Calculated properties

## orthorhombic Ba$_{2}$Au$_{5}$Ga$_{4}$ (No. 69)
r2SCAN results
mean atomic volume: 23 Å^3/atom

## SrFe2PN (Cmcm)
r2SCAN results
mean atomic volume: 14 Å^3/atom

## monoclinic Sc$_{3}$Hf$_{2}$N$_{4}$ (No. 12)
r2SCAN results
mean atomic volume: 13 Å^3/atom

## monoclinic Cs$_{3}$CuMn$_{2}$Cl$_{9}$ (No. 12)
r²SCAN+U+rVV10 results
mean atomic volume: 26 Å^3/atom

## monoclinic Mg$_{2}$Ag$_{3}$Ga (No. 10)
r2SCAN results
mean atomic volume: 17 Å^3/atom

## tetragonal Ca$_{5}$Ag$_{2}$Ge (No. 140)
r2SCAN results
mean atomic volume: 29 Å^3/atom

## orthorhombic SrMn$_{2}$O$_{4}$ (No. 57)
r²SCAN+U results
mean atomic volume: 12 Å^3/atom

## triclinic SiO$_{2}$ (No. 2)
r2SCAN results
mean atomic volume: 19 Å^3/atom
measured: SiO2 (P3121): volume = 12.58 Å³/atom (diffraction)

## monoclinic C$_{6}$H$_{8}$N$_{2}$O$_{2}$ (No. 14)
r²SCAN+rVV10 results
mean atomic volume: 8 Å^3/atom
measured: volume = 9.13 Å³/atom (100 K, diffraction)

## monoclinic Mg$_{5}$NpN$_{5}$ (No. 12)
r2SCAN results
mean atomic volume: 12 Å^3/atom

## orthorhombic RbPtNpS$_{3}$ (No. 63)
r²SCAN+rVV10 results
mean atomic volume: 24 Å^3/atom

## triclinic RbHfH$_{2}$Cl$_{8}$ (No. 2)
r²SCAN+rVV10 results
mean atomic volume: 28 Å^3/atom

## cubic TbHg (No. 221)
r2SCAN results
mean atomic volume: 25 Å^3/atom
measured: volume = 24.88 Å³/atom (diffraction)

## rhombohedral Li$_{2}$CaHgCl$_{6}$ (No. 146)
r2SCAN results
mean atomic volume: 23 Å^3/atom

## BaLa4Mg5 (P4/mmm)
r2SCAN results
mean atomic volume: 33 Å^3/atom

## monoclinic Sc$_{2}$VTe$_{4}$ (No. 8)
r²SCAN+rVV10 results
mean atomic volume: 27 Å^3/atom